{"formula": "AgAl2S4", "sg": "P-42m", "case": "under biaxial strain of +1% in the (001) plane", "xc": "BLYP", "mean atomic volume [Å3/atom]": 24.2}
{"formula": "Y2InGaAl3P7", "sg": "Cm", "xc": "evGW0@r2SCAN", "calculated minimum direct band gap [eV]": 2.075}
{"formula": "MnRh5Co2", "sg": "I4/mmm", "xc": "PBEsol+DMFT", "largest long-lived d-shell local moment in the paramagnetic state [μB]": 3.032, "maximum equal-time d-shell moment [μB]": 3.385}
{"formula": "Ga6PAs5", "sg": "C2", "case": "+3% uniaxial strain along [100]", "xc": "PBEsol", "directionally averaged hole effective mass (harmonic mean) [m₀]": 0.076, "strain energy [meV per atom]": 6.160, "uniaxial stress (tension positive) [GPa]": 2.971}
{"formula": "ZrSe3", "sg": "P21/m", "xc": "GFN1-xTB (tight binding)", "remark": "doubtful: it relaxed to a cell whose proportions differ from the given one's by over 8%", "mean atomic volume [Å3/atom]": 22.0, "experiment": "volume = 23.89 Å³/atom (diffraction)"}
{"formula": "CaMoN2", "sg": "Pmmn", "xc": "r²SCAN", "Debye temperature from elastic constants [K]": 578.0}
{"formula": "CuS2O7", "sg": "P-1", "xc": "GAM", "remark": "doubtful: the gap is so narrow that the bands may be inverted", "directionally averaged hole effective mass (harmonic mean) [m₀]": 5.378}
{"formula": "FrCrS2", "sg": "R-3m", "xc": "r²SCAN", "mean atomic volume [Å3/atom]": 24.0}
{"formula": "ordered Ga0.5Al0.5As", "sg": "P-4m2", "case": "sheared by +3.6% between the [100] and [001] axes", "xc": "HSE03", "calculated minimum direct band gap [eV]": 1.662}
{"formula": "hexagonal Ge2Sb2Te5", "sg": "P-3m1", "case": "sheared by +1.5% between the [1-100] and [0001] axes", "xc": "r2SCAN+rVV10", "⟨dNN⟩ [Å]": 2.930, "shortest Sb nearest-neighbour distance [Å]": 2.995, "longest Sb bond length in the first coordination shell [Å]": 3.168}
{"formula": "Pb7SnS6Se2", "sg": "C2/m", "xc": "PET-OMAD-S (machine-learned potential)", "remark": "without LO-TO splitting", "top zone-centre optical mode [cm-1]": 214}
{"formula": "CsIBr6", "sg": "C2/m", "xc": "TM", "remark": "doubtful", "CBM effective mass [m₀]": 0.33}
{"formula": "CsBiH", "sg": "C2/m", "xc": "PBEsol", "mean atomic volume [Å3/atom]": 34.5}
{"formula": "RbIrSbO6", "sg": "P312", "xc": "OFR2", "electronic DOS in a window of about ±0.2 eV centered on the Fermi energy [states/eV per atom]": 0.403, "spin polarisation of the electronic states near the Fermi level [%]": 55.42, "max. atomic spin moment ms [μB]": 1.271}
{"formula": "ordered GeTe0.5Se0.5", "sg": "P4/mmm", "case": "+1% axial strain in the [110] direction", "xc": "rev-vdW-DF2", "mean atomic volume [Å3/atom]": 25.0}
{"formula": "LuFeSi", "sg": "Cmcm", "xc": "PET-OMat-S (machine-learned potential)", "B0 [GPa]": 116}
{"formula": "Li4Sr4As3P", "sg": "Pm", "case": "under 3 GPa pressure", "xc": "mBJ", "directionally averaged hole effective mass (harmonic mean) [m₀]": 0.421}
{"formula": "ZrMn2Zn3", "sg": "P4/mmm", "case": "-3% biaxial strain in the (001) plane, other dimensions held", "xc": "PBEsol", "electronic DOS in a window of about ±0.4 eV centered on the Fermi energy [states/eV per atom]": 0.666, "max. atomic spin moment ms [μB]": 3.072, "strain energy [meV per atom]": 20.05, "average in-plane stress (tensile positive) [GPa]": -7.747}
{"formula": "Cu2HgGeS4", "sg": "P1", "xc": "r²SCAN", "calculated band gap [eV]": 0.00, "experiment": "Cu2HgGeS4 (high-temperature orthorhombic, Pmn21): band gap = 1.6 eV"}
{"formula": "Fe4CoPdAu2", "sg": "I4/mmm", "xc": "PET-OMat-S (machine-learned potential)", "mean atomic volume [Å3/atom]": 13.9}
{"formula": "FePt2Pd6", "sg": "C2/m", "xc": "AM05", "electronic DOS in a window of about ±0.2 eV centered on the Fermi energy [states/eV per atom]": 1.112, "spin polarisation of the electronic states near the Fermi level [%]": -9.02, "max. atomic spin moment ms [μB]": 3.261}
{"formula": "rhombohedral Zn2GeO4", "case": "-3% axial strain in the [0001] direction", "xc": "PET-OMAD-S+D3(BJ) (machine-learned potential)", "strain energy [meV per atom]": 5.819, "uniaxial stress (tension positive) [GPa]": -4.697}
{"formula": "TaNb5C6", "sg": "R32", "case": "under biaxial strain of -1.5% in the (0001) plane", "xc": "r²SCAN", "lattice parameter a [Å]": 6.311, "cell length c [Å]": 13.39, "density [g cm⁻³]": 7.739, "⟨dNN⟩ [Å]": 2.101, "shortest C nearest-neighbour distance [Å]": 2.097, "longest C bond length in the first coordination shell [Å]": 2.241}
{"formula": "TiPtPb", "sg": "F-43m", "xc": "r2SCAN0", "calculated band gap [eV]": 1.90}
{"formula": "Ta2Ir", "sg": "I4/mmm", "case": "+1% axial strain in the [001] direction", "xc": "PBEsol", "mean atomic volume [Å3/atom]": 16.6}
{"formula": "scheelite LuVO4", "case": "under biaxial strain of +0.8% in the (001) plane", "xc": "r²SCAN", "calculated minimum direct band gap [eV]": 2.888, "experiment": "unstrained LuVO4 (I41/amd): band gap = 3.79 eV (normal-incidence reflectance maximum)"}
{"formula": "PtCo3Ge2", "sg": "P-6m2", "xc": "LAK", "electronic DOS in a window of about ±0.2 eV centered on the Fermi energy [states/eV per atom]": 0.657, "spin polarisation of the electronic states near the Fermi level [%]": -58.78, "max. atomic spin moment ms [μB]": 1.727}
{"formula": "Be8HfTa3", "sg": "Fmmm", "xc": "PBEsol+SOC", "mean atomic volume [Å3/atom]": 11.6}
{"formula": "CrAs2", "sg": "Cmc21", "xc": "PBEsol+DMFT", "largest long-lived d-shell local moment in the paramagnetic state [μB]": 0.486, "maximum equal-time d-shell moment [μB]": 2.028, "ratio of the quasiparticle effective mass to the band mass": 1.536}
{"formula": "Ni6InGaN", "sg": "P42/mmc", "xc": "PBEsol", "E_form [eV/atom]": -0.24}
{"formula": "Ti3Nb2VGeSi2", "sg": "Amm2", "xc": "PBEsol", "electronic DOS in a window of about ±0.2 eV centered on the Fermi energy [states/eV per atom]": 0.861}
{"formula": "V3Cr3Sb2", "sg": "R32", "xc": "SevenNet-l3i5 (machine-learned potential)", "G_VRH [GPa]": 40.24, "modulus of elasticity (Hill average) [GPa]": 112.8, "elastic constant C11 [GPa]": 250.0, "elastic constant C12 [GPa]": 173.2, "elastic constant C13 [GPa]": 155.8, "elastic constant C33 [GPa]": 261.4}